Crystal	Space group	Case	Method	Remark	Result	observed
MnFe$_{6}$Pt	Cmmm	pressurized to 1.5 GPa	PW91	-	D(E) averaged from about 0.2 eV below to about 0.2 eV above E$_{F}$ 0.878 states/eV per atom; spin polarization near the Fermi level 14.15 %; largest single-site spin moment (m$_{max}$) 2.603 μ_B	-
CoRhNiAl$_{3}$	P4mm	-	BLYP	-	D(E) averaged from about 0.2 eV below to about 0.2 eV above E$_{F}$ 0.453 states/eV per atom; spin polarization near the Fermi level 11.07 %; largest single-site spin moment (m$_{max}$) 0.420 μ_B	-
TiZrCN	P4/mmm	+3% [100] uniaxial strain, lateral dimensions fixed	revTPSS	-	D(E) averaged from about 0.2 eV below to about 0.2 eV above E$_{F}$ 0.332 states/eV per atom; Fermi velocity averaged over the Fermi surface 6.149 10⁵ m/s; E(ε) − E(0) 12.81 meV/atom; axial stress under uniaxial loading (tensile positive) 12.69 GPa	-
zinc-blende iron mononitride	F-43m	-	r2SCAN	-	D(E) averaged from about 0.2 eV below to about 0.2 eV above E$_{F}$ 0.579 states/eV per atom; Fermi velocity averaged over the Fermi surface 4.020 10⁵ m/s	-
RbGaCuAs$_{2}$	P-4m2	-	PBE	doubtful	D(E) averaged from about 0.2 eV below to about 0.2 eV above E$_{F}$ 0.204 states/eV per atom	-
LiLaCu$_{4}$Ge$_{4}$	P4mm	-	PBEsol	-	D(E) averaged from about 0.2 eV below to about 0.2 eV above E$_{F}$ 0.431 states/eV per atom	-
Ag$_{2}$PdSn	Pm	-	PBEsol	-	D(E) averaged from about 0.2 eV below to about 0.2 eV above E$_{F}$ 0.359 states/eV per atom	-
In2AsN	P-4m2	-	PBEsol	doubtful	D(E) averaged from about 0.2 eV below to about 0.2 eV above E$_{F}$ 0.153 states/eV per atom	-
sodium disulfide	Pm-3m	pressurized to 6 GPa	SCAN	-	D(E) averaged from about 0.2 eV below to about 0.2 eV above E$_{F}$ 0.744 states/eV per atom; Fermi velocity averaged over the Fermi surface 5.914 10⁵ m/s	-
4H-silver	-	-	RPBE+D3	-	D(E) averaged from about 0.2 eV below to about 0.2 eV above E$_{F}$ 0.279 states/eV per atom; Fermi velocity averaged over the Fermi surface 13.61 10⁵ m/s	-
Cd2NF	P-3m1	-	PBE	-	D(E) averaged from about 0.2 eV below to about 0.2 eV above E$_{F}$ 0.200 states/eV per atom; Fermi velocity averaged over the Fermi surface 2.030 10⁵ m/s	-
GeGa2Te4	-	sheet, on the lattice of GeSb2Te4	PBE	-	D(E) averaged from about 0.2 eV below to about 0.2 eV above E$_{F}$ 0.354 states/eV per atom	-
TiTa2NbN4	P2/m	on the lattice of ZrTa2NbN4	LDA	-	D(E) averaged from about 0.2 eV below to about 0.2 eV above E$_{F}$ 0.468 states/eV per atom	-
hcp Ni	P63/mmc	-	PBEsol	-	D(E) averaged from about 0.2 eV below to about 0.2 eV above E$_{F}$ 1.996 states/eV per atom; spin polarization near the Fermi level -82.61 %; largest single-site spin moment (m$_{max}$) 0.599 μ_B	Ni (Fm-3m): ordered moment 0.62 μB (for Ni, neutron scattering)
HfTiN$_{2}$	Pmmn	+1.5% equibiaxial strain in (001)	PBE	-	D(E) averaged from about 0.2 eV below to about 0.2 eV above E$_{F}$ 0.385 states/eV per atom; E(ε) − E(0) 7.962 meV/atom; mean biaxial stress (tension positive) 7.775 GPa	-
Nb$_{3}$RuCN$_{2}$	I4mm	pressurized to 2 GPa	r2SCAN	-	D(E) averaged from about 0.2 eV below to about 0.2 eV above E$_{F}$ 0.529 states/eV per atom	-
PtAgPb	Imma	applied [010]–[100] shear of +1.5%	PBE	-	D(E) averaged from about 0.2 eV below to about 0.2 eV above E$_{F}$ 0.657 states/eV per atom; E(ε) − E(0) 0.203 meV/atom; τ 0.209 GPa	-
TaTi$_{3}$Si$_{4}$	Pmmm	[100] axis strained uniaxially by +1.6%	LDA	-	D(E) averaged from about 0.2 eV below to about 0.2 eV above E$_{F}$ 0.584 states/eV per atom; E(ε) − E(0) 1.774 meV/atom; axial stress under uniaxial loading (tensile positive) 2.432 GPa	-
Cd$_{2}$ZnN$_{2}$	I4/mmm	-	r2SCAN	-	D(E) averaged from about 0.2 eV below to about 0.2 eV above E$_{F}$ 0.079 states/eV per atom	-
InB2N2Sb	P3m1	at 3 GPa	r2SCAN+D3(BJ)	-	D(E) averaged from about 0.2 eV below to about 0.2 eV above E$_{F}$ 0.122 states/eV per atom	-
Ru$_{3}$Co	P-6m2	+2% equibiaxial strain in (0001)	SCAN	-	D(E) averaged from about 0.2 eV below to about 0.2 eV above E$_{F}$ 1.185 states/eV per atom; Fermi velocity averaged over the Fermi surface 3.531 10⁵ m/s	-
HfNiGeSi	Pmn2$_{1}$	-1.2% equibiaxial strain in (010)	PBEsol	-	D(E) averaged from about 0.2 eV below to about 0.2 eV above E$_{F}$ 0.289 states/eV per atom; E(ε) − E(0) 2.967 meV/atom; mean biaxial stress (tension positive) -2.761 GPa	-
LaNi$_{2}$PbSi	I4mm	-	r2SCAN	-	D(E) averaged from about 0.2 eV below to about 0.2 eV above E$_{F}$ 0.744 states/eV per atom	-
fluorite-type cobalt disilicide	Fm-3m	-	optB88-vdW	-	D(E) averaged from about 0.2 eV below to about 0.2 eV above E$_{F}$ 0.354 states/eV per atom; Fermi velocity averaged over the Fermi surface 7.320 10⁵ m/s	-
niobium disulfide	P-3m1	-	PBE+D3(BJ)	-	D(E) averaged from about 0.2 eV below to about 0.2 eV above E$_{F}$ 0.534 states/eV per atom; Fermi velocity averaged over the Fermi surface 4.900 10⁵ m/s; Voigt–Reuss–Hill shear modulus 42.07 GPa; Hill-averaged Young's modulus 100.1 GPa; C$_{11}$ 177.9 GPa; C$_{12}$ 33.49 GPa	-
layered LiNiO2	R-3m	-	r2SCAN	-	D(E) averaged from about 0.2 eV below to about 0.2 eV above E$_{F}$ 0.518 states/eV per atom; Fermi velocity averaged over the Fermi surface 1.804 10⁵ m/s; spin polarization near the Fermi level 100 %; largest single-site spin moment (m$_{max}$) 0.937 μ_B	-
SiGe	P6$_{3}$/mmc	-	revPBE	doubtful	D(E) averaged from about 0.2 eV below to about 0.2 eV above E$_{F}$ 0.330 states/eV per atom	-
Ru$_{2}$PtNi	P3m1	-	SCAN	doubtful: the k-mesh, or the interpolation on it, may be too coarse	D(E) averaged from about 0.2 eV below to about 0.2 eV above E$_{F}$ 1.146 states/eV per atom	-
LaPt$_{3}$B	P6/mmm	+0.8% equibiaxial strain in (0001)	r2SCAN	-	D(E) averaged from about 0.2 eV below to about 0.2 eV above E$_{F}$ 0.399 states/eV per atom; E(ε) − E(0) 2.276 meV/atom; mean biaxial stress (tension positive) 2.620 GPa	-
InGaSe2	I4cm	-	LDA	-	D(E) averaged from about 0.2 eV below to about 0.2 eV above E$_{F}$ 0.127 states/eV per atom	-
SrTl	Pm-3m	on the lattice of SrHg	PBEsol	-	D(E) averaged from about 0.2 eV below to about 0.2 eV above E$_{F}$ 0.536 states/eV per atom; Fermi velocity averaged over the Fermi surface 7.850 10⁵ m/s	-
WMoN2	Pmm2	-	PBE	-	D(E) averaged from about 0.2 eV below to about 0.2 eV above E$_{F}$ 0.533 states/eV per atom; Fermi velocity averaged over the Fermi surface 5.353 10⁵ m/s	-